ordered Sn0.75Si0.25 [P3m1, No. 156], -2% biaxial strain parallel to (0001) by PBE+D3 => volume per atom 31 Å³ per atom
B6Sb [R-3m, No. 166] by revPBE => effective mass of electrons 0.22 m0
ordered PbS0.5Se0.25Te0.25 [R3m, No. 160] by MACE-MPA-0 (machine-learned potential) => volume per atom 30 Å³ per atom
WC [P63mc], +3.6% biaxial strain in the (0001) plane by rSCAN => DOS within ~0.2 eV of E_F 0.391 states/eV per atom
silicon carbide [P-6m2, No. 187], under uniaxial strain of +1% in the [1-100] direction by r2SCAN+rVV10 => minimum optical phonon frequency ω_min at the Γ point (imaginary modes negative) 61.08 cm^-1
hexagonal close-packed titanium, under uniaxial strain of +0.5% in the [1-100] direction by GFN1-xTB (tight binding) => minimum optical phonon frequency ω_min at the Γ point (imaginary modes negative) 151.8 cm^-1
ordered Al0.75In0.25 [I4/mmm, No. 139] by PET-OMat-S (machine-learned potential) => volume per atom 19 Å³ per atom
L12 Pd3Sc [Pm-3m, No. 221], lattice parameters set to LuPd3 values by r2SCAN => DOS within ~0.2 eV of E_F 0.567 states/eV per atom, average Fermi velocity 4.142 10⁵ m/s, VRH shear modulus G 53.21 GPa, Hill-averaged Young's modulus 139.0 GPa, elastic stiffness constant C11 166.9 GPa, elastic stiffness constant C12 95.61 GPa
ordered PdSe1.5S0.5 [P2_1, No. 4] by rev-vdW-DF2 => smallest first-neighbour distance of sulfur 2.280 Å, maximum distance from S to its first-shell neighbors 2.386 Å
chalcopyrite copper gallium diselenide by PET-OMAD-S+D3(BJ) (machine-learned potential) => volume per atom 21 Å³ per atom [lab value: volume 21.76 Å³/atom (293 K, diffraction)]
ordered Ge0.4Si0.6 [C2/m, No. 12], +2% biaxial strain parallel to (001) by HSE06@PBE => calculated E_g (direct) 1.310 eV
InC [Fm-3m] by PBEsol => calculated E_g 0.0 eV
BiHgO2 [P6_3/mmc, No. 194] by r2SCAN => calculated E_g 0.0 eV
HfS8VZr2 [P3m1, No. 156] by LDA => largest atomic spin magnetic moment 1.169 Bohr magnetons
F6K2NaW [Fm-3m, No. 225] by PW91 (remark: doubtful: it includes the strain energy of another functional's geometry) => formation enthalpy -2.5 eV per atom
chromium trioxide [Ama2, No. 40], +0.8% biaxial strain parallel to (010) by LDA (remark: doubtful) => effective mass of electrons 6.48 m0
Pb3S2Se [P-3m1], +0.8% biaxial strain in the (0001) plane by mBJ => calculated E_g (direct) 0.872 eV
PtS2Se2V [P2/m, No. 10] by PBE+D3(BJ) => volume per atom 19 Å³ per atom
ordered Hf0.25Zr0.75O2 [P-4m2, No. 115], +1.6% biaxial strain parallel to (001) by PBE (remark: doubtful) => hole effective mass m_h* harmonically averaged over directions 1.428 m0
NiTa2 [Fm-3m] by PBEsol => mass density 13.74 g/cm³, average nearest-neighbor distance 2.546 Å, a-axis lattice constant 5.880 Å, avg. NN distance at the Ta site (4 neighbors) 2.546 Å
ClHNa6S2 [C2, No. 5] by PBE+D4 => effective mass of electrons 0.50 m0
AsBaCdF [P4/nmm, No. 129] by HSE06@PBE => calculated E_g 1.7 eV
Al2FeLa3O9 [P4/mmm, No. 123], under uniaxial strain of +3% in the [001] direction by CHGNet 0.3.0 (machine-learned potential) => volume per atom 12 Å³ per atom
Ge7Si5 [P3m1, No. 156] by GFN1-xTB (tight binding) => volume per atom 23 Å³ per atom
INi8P [P-4, No. 81], lattice parameters set to Pd8PI values by LDA => net magnetization 0.3 μB per atom
CuNiZn2 [Pmmm, No. 47], +1.2% biaxial strain parallel to (010) by PBE => a-axis lattice constant 2.730 Å, length of lattice vector b 3.360 Å, cell length c 5.499 Å, mass density 8.329 g/cm³, average nearest-neighbor distance 2.553 Å, smallest first-neighbour distance of copper 2.588 Å
ordered Hf0.5Zr0.5C [Fd-3m, No. 227] by PET-MAD-S 1.6 (machine-learned potential) => energy relative to the R-3m ordering -0.064 meV per atom
CdS2Sn [R3m, No. 160], uniaxially strained by +1.5% along [1-100], zero transverse strain by PET-OMAD-S+D3(BJ) (machine-learned potential) => strain energy E_s 0.735 meV per atom, axial stress under uniaxial loading (tensile positive) 0.680 GPa
CuFPSn [P4/mmm, No. 123] by r2SCAN => formation enthalpy -0.7 eV per atom
Mn2NiPd [P4/mmm, No. 123] by optB86b-vdW (remark: doubtful: it includes the strain energy of another functional's geometry) => formation enthalpy -0.1 eV per atom
zirconia [Pca2_1, No. 29], under uniaxial strain of +0.75% in the [001] direction by PBE0@PBE => calculated E_g 6.6 eV [lab value: unstrained ZrO2 (phase not stated): band gap 5.7 eV (approximate)]
Al3AsPSb [P3m1, No. 156] by r2SCAN => elastic stiffness constant C13 35.76 GPa, elastic stiffness constant C33 147.3 GPa, elastic stiffness constant C44 36.19 GPa, Poisson's ratio (Hill) 0.255, hardness (Vickers, empirical estimate) 6.272 GPa, aggregate compressional wave velocity V_P 5.975 km/s